DFT results

| Formula | Symmetry | Case | Theory | Remark | Calculated smallest direct gap [eV] | measured |
|---|---|---|---|---|---|---|
| BiSbS₃ | No. 8 | sheet, thickness of 2 layers | HSE06@PBE | - | 1.522 | - |
| Al3As2Sb | I-4m2 | - | HSE06 | - | 1.860 | - |
| ordered Ge₀.₅Sn₀.₅S₀.₅Te₀.₅ | No. 160 | - | HSE06@PBE | - | 0.678 | - |
| GaAlN2 | Pmn21 | (100) surface, 7.9 Å film | HSE06@PBE | - | 3.341 | - |
| MoSSe | No. 164 | sheet, thickness of 5 layers | MS2 | - | 1.629 | - |
| quartz (silicon(IV) oxide) | No. 154 | (0001) face, 5.4 Å slab | HSE06@PBE | - | 5.519 | bulk SiO2 (P42/mnm): optical gap = 8.75 eV (single crystal, 290 K, optical absorption threshold) |
| Sr₂TiSnO₆(1 0 0) surface | No. 87 | 8.5 Å slab | PBE | - | 2.424 | - |
| AISe(1 0 0) surface | No. 129 | 3.9 Å slab | r²SCAN | doubtful: the gap is so narrow that the bands may be crossed or inverted | 0.127 | bulk AgInSe2 (chalcopyrite, I-42d): band gap = 1.24 eV (300 K) |
| B1 lead monoselenide(0 0 1) surface | - | 12.4 Å slab | PBE | - | 1.041 | bulk PbSe (rocksalt, Fm-3m): smallest direct gap = 0.29 eV (300 K) |
| ordered AlSe₀.₅S₀.₅ | No. 156 | - | HSE06@PBE | - | 3.168 | - |
| Bi₂SbGaTe₆ | No. 8 | sheet, thickness of 2 layers | LDA | doubtful: the gap is so narrow that the bands may be crossed or inverted | 0.367 | - |
| ordered ZnSe₀.₂Te₀.₈(112̄0) surface | No. 160 | 4.2 Å slab | r²SCAN | - | 2.880 | - |